Computed values

Within DFT-PBE, the (100) facet of YNi2Si2 [I4/mmm] (4.0 Å thick layer) is found to have a calculated bandgap energy of 0.00 eV. FeCoPd2 [Pmmm] was studied in DFT (LDA), where its calculated bandgap energy equals 0.00 eV. Within LDA (VWN), hcp Fe [P63/mmc] is found to have a calculated bandgap energy of 0.00 eV. When Fe (Im-3m) is measured, the band gap is 0 eV (a metal, no gap). The (11-20) facet of GeSiCSn [R3m] (5.6 Å thick layer) was studied in BLYP, where its calculated bandgap energy equals 0.00 eV.